First-principles data

Task: estimate the PBEsol result for Mg$_{2}$Se$_{5}$Zn$_{3}$ in R3m, no. 160.
Answer: lowest ω$_{opt}$(Γ) (< 0 if imaginary) 33.29 1/cm, ε$_{∞}$ (isotropic average) 6.228, n$_{avg}$ (long-wavelength limit, mean over directions) 2.496 and Δn (n$_{e}$ − n$_{o}$) -0.053

Q: What does r2SCAN give for Na3WO3F3 in R3 (-1.2% uniaxial strain along [0001])?
A: The lowest ω$_{opt}$(Γ) (< 0 if imaginary) is 128.5 1/cm, the ε$_{∞}$ (isotropic average) is 2.399, the n$_{avg}$ (long-wavelength limit, mean over directions) is 1.549 and the Δn (n$_{e}$ − n$_{o}$) is -0.082.

Q: What does PBEsol give for Rh$_{2}$Ta$_{5}$ in I4/mmm, no. 139?
A: The compression modulus is 220 GPa.

Task: estimate the TPSS result for MoSiTi in Ima2, no. 46 (remark: doubtful: it includes the strain energy of another functional's geometry).
Answer: enthalpy of formation -0.60 eV/atom

Q: What does PBEsol give for CuNbRuTa in P2/m, no. 10?
A: The lowest ω$_{opt}$(Γ) (< 0 if imaginary) is 98.43 1/cm.

Task: estimate the r²SCAN+SOC result for Ti3InN in Pm-3m.
Answer: theoretical bandgap 0.00 eV

Task: estimate the r²SCAN+D3(BJ)-ATM result for KNaO$_{2}$Tl$_{2}$ in Cm, no. 8.
Answer: lowest ω$_{opt}$(Γ) (< 0 if imaginary) 55.17 1/cm, ε$_{∞}$ (isotropic average) 4.893 and n$_{avg}$ (long-wavelength limit, mean over directions) 2.212

Q: What does r2SCAN give for LuNaO$_{2}$ in I4$_{1}$/amd, no. 141?
A: The calculated density is 7.484 g/cm³, the average nearest-neighbor distance is 2.244 Å, the lattice parameter along the a axis is 4.531 Å, the c-axis length is 9.941 Å and the mean Lu-site bond distance (CN = 6) is 2.264 Å.

Q: What does LDA give for F$_{8}$MgY$_{2}$ in C2/m, no. 12 (+3% [010] uniaxial strain, lateral dimensions fixed)?
A: The theoretical lowest direct band-gap energy E$_{dir}$ is 7.109 eV.

Q: What does HSE06 give for PPdSr in P$\bar{6}$m2, no. 187?
A: The enthalpy of formation is -1.11 eV/atom.

Task: estimate the TM result for body-centered cubic W (+1% uniaxial strain parallel to [111]).
Answer: DOS within ~0.2 eV of E$_{F}$ 0.425 states/eV per atom, average v$_{F}$ 8.080 10⁵ m/s, intraband plasma frequency ω$_{p}$ (isotropic average) 7.341 eV, basal-plane Drude plasma energy ħω_p 7.360 eV, ω$_{p}$ ∥ c 7.304 eV and ρ × λ (directional average) 8.923 10⁻¹⁶ Ω m²
Experiment gives W (Im-3m) a product of resistivity and mean free path of 10.1 10⁻¹⁶ Ω m² (film, by Fuchs' model, Fuchs-Sondheimer fit of resistivity against thickness). Experiment gives unstrained W (Im-3m) a plasma energy of 6.2 eV (295 K, Drude fit) and a plasma energy of 7 eV (infrared surface-wave interferometry).

Q: What does r2SCAN give for BiCaIO$_{2}$ in Cmcm, no. 63?
A: The electron band mass is 0.61 m_0.